Simulation summary

Formula & Symmetry & System & Theory & Remark & Result & experiment \\
\hline
Ruddlesden–Popper Sr$_{3}$Ti$_{2}$O$_{7}$ & I4/mmm, No. 139 & calcium-for-strontium substitution (12-fold site), site fraction 1/6 & LAK & doubtful: it includes the strain energy of another functional's geometry & energy of substitution 0.5 eV & - \\
ordered Ta$_{0.5}$Nb$_{0.5}$N & Pmm2, No. 25 & - & r2SCAN+rVV10 & - & near-Fermi-level density of states (DOS, window half-width ≈ 0.4 eV) 0.066 states/eV per atom & - \\
dhcp cobalt metal & - & (0001) surface, 6.0 Å thick layer & PET-OMat-S (machine-learned potential) & - & γ$_{surf}$ 2.2 J m⁻² & Co (Fm-3m): mean surface energy 2.282 J/m² (high temperature, near melting point) \\
B2 IrAl & - & - & PBE & doubtful & near-Fermi-level density of states (DOS, window half-width ≈ 0.4 eV) 0.253 states/eV per atom & - \\
yttrium monoaluminate (YAlO$_{3}$) & R$\bar{3}$c, No. 167 & (11$\bar{2}$0) surface, 5.3 Å thick layer & PBEsol & - & γ$_{surf}$ 1.3 J m⁻² & - \\
kyanite (Al$_{2}$SiO$_{5}$) & - & - & HSE06@PBE & - & calculated largest spacing between adjacent energy levels near the Fermi level 7.343 eV; calculated E$_{LUMO}$ − E$_{HOMO}$ 7.343 eV & band gap 9.4 eV (kyanite, 300 K, normal-incidence specular reflectance) \\
ordered TaAs$_{0.5}$P$_{0.5}$ & Imm2, No. 44 & (010) surface, 5.1 Å thick layer & PBE & - & γ$_{surf}$ 2.6 J m⁻² & - \\
SnGeSi4O12 & C2 & - & PBEsol & - & calculated density 3.366 g/cm³; mean nearest-neighbour (NN) spacing 1.652 Å; unit cell dimension a 8.879 Å; b 4.904 Å; lattice parameter c 11.23 Å; conventional unit-cell parameter β 90.58 degrees & - \\
In$_{2}$GaSbAs$_{2}$ & P3m1, No. 156 & neutral gallium vacancy (next to 1 As and 3 Sb), supercell size: 48 atoms, reference: pure elements & BLYP & doubtful: it includes the strain energy of another functional's geometry & E$_{f}$ 1.6 eV & - \\
hexagonal WO3 & P6/mmm & (11-20) surface, 8.7 Å film & PBE & - & IP 6.9 eV & - \\
ordered Na$_{0.5}$Li$_{0.5}$NbO$_{3}$ & R3, No. 146 & - & PBE0@PBE & - & calculated band gap E$_{g}$ 5.8 eV & - \\
Zr$_{4}$PtPd$_{3}$Ge$_{4}$ & Pm, No. 6 & - & PET-OMat-S (machine-learned potential) & - & ΔE$_{f}$ -0.9 eV/atom & - \\
Pd$_{2}$PtCo$_{3}$O$_{6}$ & - & (100) slab, ≈13-Å-thick layer with the outermost O substituted by Se, indices in the ordered crystal's lattice basis & LDA & - & near-Fermi-level density of states (DOS, window half-width ≈ 0.2 eV) 0.407 states/eV per atom & - \\
ordered Si$_{0.5}$Ge$_{0.5}$ & P3m1, No. 156 & neutral germanium vacancy (next to 4 Ge), 24-atom host supercell & r2SCAN+rVV10 & doubtful & total magnetization of the cell 0.220 Bohr magnetons; maximum local spin moment 0.105 Bohr magnetons & - \\
CrB-type strontium monosilicide & Cmcm, No. 63 & (001) surface, 16.2 Å thick layer & PBE+rVV10L & - & near-Fermi-level density of states (DOS, window half-width ≈ 0.2 eV) 0.288 states/eV per atom & - \\
LaLu$_{5}$Al$_{2}$O$_{12}$ & Cm, No. 8 & - & PBE & - & V/N 13 Å3/atom & - \\
MgCu$_{3}$ & R$\bar{3}$m, No. 166 & (11$\bar{2}$0) surface, 8.1 Å thick layer & PBEsol & - & near-Fermi-level density of states (DOS, window half-width ≈ 0.2 eV) 0.351 states/eV per atom & - \\
monoclinic Ba$_{2}$BiTaO$_{6}$ & - & - & HSE06@PBE & - & calculated band gap E$_{g}$ 3.6 eV & Ba2BiTaO6 (R-3): band gap 3.2 eV (film, 40 nm, optical absorption) \\
SnSi2CGe2 & Imm2 & - & PBEsol & - & V/N 19 Å3/atom & - \\
PbSnSSe & R3m & (11-20) surface, 4.2 Å film & HSEsol & - & E$_{vac}$ − E$_{CBM}$ 3.3 eV & - \\
HfSe2 & - & sheet & PBEsol & - & E$_{vac}$ − E$_{CBM}$ 5.0 eV & - \\
ScIn$_{2}$N$_{3}$ & Cmc2$_{1}$, No. 36 & (100) surface, 16.0 Å thick layer & LDA & - & IP 5.8 eV & - \\
HfZrN2 & P-6m2 & - & PET-OMat-S (machine-learned potential) & - & bulk elastic modulus 237 GPa & - \\
NbVO5 & P2/m & - & r²SCAN & - & V/N 15 Å3/atom & - \\
PbSnO$_{2}$ & - & two-dimensional structure & PBEsol & - & E$_{vac}$ − E$_{CBM}$ 2.2 eV & - \\
NiBiP & Pca2$_{1}$, No. 29 & (100) surface, 9.0 Å thick layer & PBE & - & near-Fermi-level density of states (DOS, window half-width ≈ 0.2 eV) 0.448 states/eV per atom & - \\
ordered YOBr$_{0.75}$Cl$_{0.25}$ & I4mm, No. 107 & - & PBE & doubtful: the cell and its end members may not have kept one structure & ΔE$_{mix}$ vs. P4/nmm YOCl and P4/nmm YOBr 1.211 meV/atom & - \\
LiCd & Fd$\bar{3}$m, No. 227 & (311) surface, 7.8 Å thick layer & BLYP & doubtful: it includes the strain energy of another functional's geometry & γ$_{surf}$ 0.4 J m⁻² & - \\
CuAlGeSe4 & I-4 & - & PBEsol & - & calculated largest spacing between adjacent energy levels near the Fermi level 0.954 eV; calculated E$_{LUMO}$ − E$_{HOMO}$ 0.954 eV & CuAlGeSe4 (tetragonal): band gap 2.25 eV \\
zinc diarsenide (ZnAs$_{2}$) & I4$_{1}$22, No. 98 & - & PBE0 & - & calculated band gap E$_{g}$ 1.9 eV & ZnAs2 (P21/c): band gap 0.92 eV \\
NbMoSSe$_{3}$ & P3m1, No. 156 & neutral sulfur vacancy, supercell size: 24 atoms, reference: pure elements & LDA & doubtful: it includes the strain energy of another functional's geometry & E$_{f}$ 3.4 eV & - \\
CoNiAl2 & P4/mmm & - & PBEsol & - & near-Fermi-level density of states (DOS, window half-width ≈ 0.2 eV) 0.505 states/eV per atom; Fermi velocity averaged over the Fermi surface 4.503 10⁵ m/s; degree of spin polarisation around E$_{F}$ 15.34 %; maximum local spin moment 0.460 Bohr magnetons & - \\